Computed values

1. K2Zr(AsO4)2 [P-3]: r²SCAN electron effective mass in the ab plane 1.4 m_e, electron effective mass m_e* along the c direction 27 m_e
2. Na2NiCl5 [P21/m]: r²SCAN+U+rVV10 E_form -1.30 eV atom⁻¹
3. FeInGaO4 [Imma]: r²SCAN+U shifted to the HSE06 gap refractive index n (λ → ∞) 2.01, electronic contribution to the dielectric constant 4.05, refractive index n (λ = 589 nm) 2.07, long-wavelength Δn 0.020, birefringence value (Δn) at λ = 589 nm 0.020, direct absorption onset at α = 1 μm⁻¹ 3.06 eV
4. CsCl-type RbI [Pm-3m]: r²SCAN shifted to the HSE06 gap+SOC refractive index n (λ → ∞) 1.82, electronic contribution to the dielectric constant 3.30, refractive index n (λ = 589 nm) 1.86, Abbe number 26, direct absorption onset at α = 1 μm⁻¹ 4.54 eV, theoretical offset of the absorption onset above the band gap 0.06 eV [experiment: RbI (Fm-3m): refractive index = 1.61 (at 10600 nm), electronic permittivity = 2.6]
5. TaTl3Po4 [I-43m]: r²SCAN+SOC spin-splitting energy ΔE (VB) 5 meV, conduction band spin-splitting energy 170 meV, spin-splitting coefficient α for conduction electrons 1.8 eV Å
6. Sn6SiO8 [F-43m]: GW (G₀W₀@r²SCAN) theoretical min. direct gap 3.20 eV, spectral weight of the quasiparticle peak at the VBM 0.78, quasiparticle weight at the conduction band minimum 0.81, theoretical E_g^SOC 2.86 eV, theoretical direct gap E_g,dir with spin-orbit coupling included 3.17 eV
7. La2MgPd3P4 [P-4m2]: r²SCAN EFG tensor eigenvalue V_zz for La -1.31 ×10²¹ V/m², quadrupole asymmetry parameter for lanthanum 0.14, La quadrupolar coupling constant C_Q (absolute value) 6.55 MHz, highest La NQR frequency 1.40 MHz, EFG tensor eigenvalue V_zz for Mg 0.06 ×10²¹ V/m², quadrupole asymmetry parameter for magnesium 0.00
8. K3Tl3PtO8 [R-3m]: r²SCAN shifted to the HSE06 gap refractive index n (λ → ∞) 2.17, electronic contribution to the dielectric constant 4.72, refractive index n (λ = 589 nm) 2.31, long-wavelength Δn 0.302, birefringence value (Δn) at λ = 589 nm 0.397, direct absorption onset at α = 1 μm⁻¹ 2.77 eV
9. TlI-type TlBr: r²SCAN+rVV10 B/G 2.68, longitudinal speed of sound 2.16 km/s, transverse elastic wave velocity v_t 1.08 km/s, average acoustic velocity 1.21 km/s, θ_Debye 113 K, minimal lattice thermal conductivity (k_min) 0.23 W m⁻¹ K⁻¹ [experiment: TlBr (CsCl type, Pm-3m): longitudinal speed of sound = 2.133 km/s (single crystal, 293 K, Hill average of single-crystal constants, ultrasonic pulse), transverse speed of sound = 1.096 km/s (single crystal, 298 K, Hill average of single-crystal constants, ultrasonic pulse); TlBr (cubic, Pm-3m): Debye temperature = 116 K (single crystal)]
10. ordered Zr0.6Ti0.4 [C2/c]: r²SCAN single-crystal elastic constant C11 172 GPa, single-crystal elastic constant C12 70.9 GPa, single-crystal elastic constant C13 72.9 GPa, single-crystal elastic constant C22 147 GPa, single-crystal elastic constant C23 77.3 GPa, single-crystal elastic constant C33 146 GPa
11. Li2YTl [Fm-3m]: r²SCAN imaginary part of the interband dielectric function at 3 eV 24, imaginary part of the interband dielectric function at 5 eV 16
12. NaLi3CrSbO6 [C2]: HSE06 theoretical min. direct gap 4.81 eV, theoretical E_g^SOC 4.75 eV